GGA-PBEsol gives the (101) face of Al₄GeP₃ (P-4m2) a surface formation energy of 0.89 J/m2.

r²SCAN gives Os₃Nd₂CaSi₉ (I4mm) a shear modulus μ of 59 GPa and a Young's modulus E of 152 GPa.

r²SCAN gives the (10-11) face of MoTiN₂ (P6₃/mmc) an E_vac − EF of 2.90 eV.

r²SCAN gives HfSiAs (Pnma) a shear modulus μ of 71 GPa and a Young's modulus E of 181 GPa.

HSE predicts that cotunnite-type CaF₂ has a calculated smallest valence-to-conduction band separation at the same k-point of 10.14 eV. As measured, CaF2 (Fm-3m) has a smallest direct gap of 12.1 eV (far-UV reflectance).

r2SCAN+rVV10 predicts that a neutral Ge vacancy in Ba3GeTe5 (I4/mcm) has a total magnetic moment difference (cell with one vacancy minus perfect cell) of 0.00 μ_B.

r²SCAN predicts that the (101) face of Sn₂RhY₃ (Pnma) (remark: on (101), next to Y) has an Ea(CH₄* dissociation, r2SCAN) of 1.08 eV, an activation barrier Ea for dissociative adsorption of CH₄(g) calculated with the r2SCAN functional of 0.88 eV, an E_ads(dissociated CH₄, adjacent fragments, r2SCAN) of -1.25 eV and a transition-state energy ETS for dissociative adsorption of CH₄ (r²SCAN) of 0.88 eV.

GGA-PBEsol gives Ta₆Hf₁₀C₁₅ (Im-3m) a magnetic moment of 0.00 μ_B/atom.

PET-MAD predicts that the (0001) face of Ni₁₂Ge₄BTe₇ (R3m) has a machine learning force field (MLFF) energy of nondissociative H₂O adsorption at MLFF-relaxed geometries of -0.62 eV.

r2SCAN+rVV10 gives Sn₃Rh₂S₃ (R-3) a shear modulus μ of 60 GPa and a Young's modulus E of 152 GPa.

HSE06, as a correction to r2SCAN+rVV10 gives the (001) face of SnCaRb₂O₄ (Pbcm) an ionisation potential at the HSE06 level of 2.03 eV and an electron affinity χ calculated with HSE06 of -2.29 eV.

r2SCAN+rVV10 gives a neutral Te vacancy in CuLu₂CsTeSe₃ (P3m1) a total magnetic moment difference (cell with one vacancy minus perfect cell) of 0.00 μ_B.

DD-RSH-CAM with spin-orbit coupling predicts that Y2Te2O7 (P2/c) has a calculated E_gap of 4.09 eV.

r2SCAN+rVV10 gives AlGeSbO₆ (P4₂nm) an E_form of -2.23 eV atom⁻¹.

HSE predicts that PbGa2O4 (Ama2) has a V/N of 15.2 Å³/atom. Experimentally, PbGa2O4 (Ama2) has a volume of 15.07 Å³/atom (diffraction).

r²SCAN gives the (001) surface of Zr7AgGa2 (P4/mmm) a surface formation energy of 1.42 J/m2.

the study of a defect in HSE06 (with r2SCAN+rVV10's lattice and size correction) gives a H interstitial defect in Al₂Ge₅O₁₃ (P-1) a HSE06 formation energy of H_i⁺ at the VBM (H₂ gas reference) of -1.79 eV.

r²SCAN predicts that NP-SnPtLa has a bulk modulus B of 99 GPa.

r2SCAN+rVV10 gives Nb2Pt9B4 (P4/mmm) a magnetic moment of 0.00 μ_B/atom.

r²SCAN predicts that La2Si (P-62m) has a bulk modulus B of 42 GPa.

G₀W₀@r2SCAN gives VNbY₂O₈ (I-4) a minimum over k of Ec(k) − Ev(k) in r2SCAN-based G0W0 of 5.02 eV and a r2SCAN-based G0W0 direct–fundamental gap difference of 0.00 eV.

r2SCANh predicts that Ga₇In₆SbP₁₄ (R3) has a magnetic moment of 0.00 μ_B/atom.

r²SCAN predicts that Zr36Ni11BiN12 (Pmm2) has a bulk modulus B of 161 GPa.

r2SCAN+rVV10 gives TaBaCsO₄ (P4/nmm) a bulk modulus B of 83 GPa.